DFT results

crystal  symmetry  system  method  remark  result  lab value
L12 Fe3Ga  -  (111) facet, 8.4 Å film  LDA  -  work function 5.13 eV  -
lead calcium fluoride (PbCa2F6)  No. 164  -  PBEsol+D3(BJ)  -  calculated band gap Eg 4.72 eV  -
fcc Co  -  Cu at a substitutional site, 1 in 27  PBE  -  DOS within ~0.4 eV of EF 1.113 states/eV per atom; spin polarization around the Fermi energy -68.89 %; total spin magnetic moment of the cell 42.73 Bohr magnetons; maximum local spin moment 1.671 Bohr magnetons  -
ZrGe5N8  No. 166  neutral native N interstitial, 28-atom cell, from the pure elements  LDA  -  formation enthalpy 2.17 eV  -
rutile TiO2  -  -  PBEsol  -  V/N 10.3 Å^3/atom  volume = 10.39 Å³/atom (300 K, diffraction)
Mg4SnSiO8  No. 216  neutral Si-on-Mg antisite, 28-atom cell  revTPSS  doubtful: the moment doesn't fit the electron count, so bands are partly filled on this k-mesh  calculated width of the largest electronic gap close to EF 1.811 eV; calculated occupied-unoccupied gap 0.000 eV  -
calcium cobalt arsenide (CaCo2As2)  -  slab model of the (101) surface, about 7 Å thick (on the ordered crystal's own axes), with Sb for the outermost As  PBEsol  -  DOS within ~0.2 eV of EF 0.783 states/eV per atom  -
MoW2Re  Ama2  -  PBEsol  -  E_form 0.02 eV per atom  -
tin nitride (Sn3N4)  No. 159  Ga at the Sn position (site 1 of 2), 1 in 12  r2SCAN  -  calculated width of the largest electronic gap close to EF 0.905 eV; calculated occupied-unoccupied gap 0.000 eV  undoped Sn3N4 (γ, spinel, Fd-3m): band gap = 1.55 eV
LuAl3O6  R3  Hg substituting for Lu, 1 in 4  mBJ  -  total spin magnetic moment of the cell 1 Bohr magnetons; maximum local spin moment 0.174 Bohr magnetons  -
TiMoC  P3m1  -  RPBE  doubtful: it includes the strain energy of another functional's geometry  E_form -0.50 eV per atom  -
SnSi4C5  P3m1  Al substituting for Si (site 1 of 4), 1 in 16  PET-MAD-S 1.6 (machine-learned potential)  -  substitution energy E_sub 0.86 eV  -
InGaSeTe  No. 1  -  PBE+D3(BJ)  -  calculated width of the largest electronic gap close to EF 0.304 eV; calculated occupied-unoccupied gap 0.304 eV  -
Pt4Te7S  No. 143  Br at the Te position (site 2 of 3), 1 in 21  rVV10  -  DOS within ~0.4 eV of EF 0.429 states/eV per atom  -
CoFe  -  (110) film, about 10 Å thick, with Al for the outermost Fe  PBE  -  net spin moment 1.43 μB/atom  -
Al3PAs2  I-4m2  -  SevenNet-0 (machine-learned potential)  -  incompressibility 77 GPa  -